cubic NaClO₃; vdW-DF3-opt2; cell volume per atom: 14 A^3/atom [measured: volume 14.12 Å³/atom (diffraction)]
BaFeSi4O10 [P4/ncc]; AM05 (remark: in its own antiferromagnetic order); magnetic moment per atom: 0.0 μB/atom
BaSm2CuO5 [Pnma]; revPBE; high-frequency dielectric constant ε_∞: 6.38
zinc-blende BP; AM05; elastic constant C33: 346 GPa; elastic constant C44: 189 GPa; elastic constant C66: 189 GPa [measured: C44 160 GPa (293 K)]